First-principles data

CuAl2O4 in Fd-3m / PBE+D3 / spin moment at the Cu site: 0.62 μ_B
monoclinic CuF2 in P21/c / r2SCAN+D3 / spin moment at the Cu site: 0.74 μ_B [measured: ordered moment 0.75 μB (for Cu, at 1.9 K, by neutron diffraction, on a powder)]